Simulation summary

Calculations on tetragonal platinum(II) sulfide (#84) (under biaxial strain of +1% in the (100) plane) with GGA-PBEsol yield an average volume per atom of 16.9 Å3/atom. Experiment gives unstrained PtS (P42/mmc) a volume of 18.36 Å³/atom (diffraction).